Measurements on unstrained PbS0.5Se0.5 (alloy, Fm-3m) find a band gap of 0.33 eV (300 K). hybrid DFT (HSE06) gives Pb2SSe in P4/mmm (+2.4% biaxial strain in the (110) plane) a calculated min. direct gap of 0.638 eV.
DFT-PBE predicts that PtCoNiAl in P4mm (on the lattice of TiCoNiAl) has a Drude plasma frequency for light polarized along c of 3.016 eV, a ρ × λ (directional average) of 11.30 10⁻¹⁶ Ω m², a basal-plane resistivity scaling figure of merit (ρ0λ) of 9.531 10⁻¹⁶ Ω m² and an out-of-plane (c-axis) ρλ product of 18.01 10⁻¹⁶ Ω m².
PET-OMat-S (machine-learned potential) predicts that RhCo4Ni in Cm (+3% biaxial strain in the (001) plane, other dimensions held) has a strain-induced change in total energy of 24.96 meV atom⁻¹ and a mean in-plane stress σ∥ (positive = tensile) of 11.00 GPa.
DFT-PBEsol predicts that In2B3NAs4 in R3m has a volume of 15.9 Å³/atom.
DFT-PBEsol gives Eu2AgCuP2 in P-6m2 a maximum local spin moment of 6.548 Bohr magnetons.
EAM (force field) predicts that Al2Pb in P-3m1 has a volume of 22.7 Å³/atom.
DFT (LDA) gives GaCoO3 in Pm-3m (on the lattice of InCoO3) (remark: doubtful) a net magnetic moment μ of 0.34 μ_B/atom.
PET-OMAD-S (machine-learned potential) predicts that Zr3N4 (zirconium(IV) nitride) in Fd-3m has a ΔHf of -1.67 eV/atom.